DFT results

compound, symmetry, system, theory, remark, result, observed
UCoP2, P4/nmm, "+3% uniaxial strain along [001], other dimensions held", LDA+SOC, -, "density of states within about 0.2 eV of the Fermi level 1.859 states/eV per atom; largest spin moment on one atom 1.051 μB; largest orbital moment on one atom, in size 1.426 μB", -
MnPt4CoNi3, Imm2, +3% biaxial (001) strain at constant perpendicular cell length, DFT (PBEsol), -, "density of states within about 0.2 eV of the Fermi level 1.136 states/eV per atom; spin polarisation near the Fermi level -39.88 %; largest spin moment on one atom 3.420 μB; energy relative to the unstrained cell 35.69 meV/atom; mean in-plane stress, positive in tension 13.63 GPa", -
Y2CoNi4Sn3, P-4m2, -, PBEsol+DMFT, -, largest lasting moment of a d shell in the paramagnet 1.420 μB; largest instantaneous moment of a d shell 1.786 μB; mass enhancement of the quasiparticles 3.282, -
nitrogen, P-1, at p = 1 GPa, HSE06+D3(BJ), -, calculated band gap 8.52 eV, "N2 (Pa-3): optical gap = 8.5 eV (film, 6 K, VUV absorption)"
InGa2, I4/mmm, +1% (001) biaxial strain, HSE06 hybrid DFT, -, calculated band gap 0.00 eV, -
Ti4VC2N3, R3m, -, r2SCAN meta-GGA, doubtful: it includes the strain energy of another functional's geometry, formation energy -1.46 eV/atom, -
La2YAlO6, I4/m, -, r2SCAN meta-GGA, -, volume 12.9 Å³/atom, -
Pt4NiCu5, P4/mmm, +2% biaxial strain in the (001) plane, DFT (PBEsol), doubtful, density of states within about 0.2 eV of the Fermi level 1.092 states/eV per atom; spin polarisation near the Fermi level -15.48 %; largest spin moment on one atom 0.211 μB, -
Bi2FeAlO6, P4/mmm, -, r2SCAN meta-GGA, -, formation energy -1.72 eV/atom, -
C52H32N6, P-1, -, DD-RSH-CAM, -, calculated band gap 3.75 eV, -
C9H5N, P-1, at p = 2 GPa, HISS, doubtful, hole mass (harmonic mean over directions) 2.591 m_e, -
YIn2Ga2N5, Immm, -, r2SCAN meta-GGA, -, mean electron effective mass 0.13 m_e, -